DFT (PBEsol) run on NiAs-type IrSn, (112̄0) in-plane biaxial strain of +0.75% finished: volume per atom = 19.2 A^3/atom [experiment: unstrained IrSn (P63/mmc): volume 19.05 Å³/atom (diffraction)]
r2SCAN+rVV10 run on C9H5N in P-1, +0.75% biaxial strain in the (001) plane (remark: doubtful: the cell isn't fully relaxed) finished: hole effective mass m_h* harmonically averaged over directions = 2.827 m_0, E_strain = 0.068 meV atom⁻¹, mean in-plane stress (negative in compression) = 0.108 GPa
WC run on Co1 Ge2 Ni1 Si2 in #160, at a pressure of 2.5 GPa finished: DOS within ~0.2 eV of E_F = 0.213 states/eV per atom
DFT-LDA run on Se1 Sn1 Sr3 in #221 finished: Voigt–Reuss–Hill shear modulus = 21.55 GPa, E_Hill = 54.13 GPa, elastic constant C11 = 97.20 GPa, elastic constant C12 = 6.81 GPa, elastic constant C44 = 12.47 GPa, ν (Hill average) = 0.256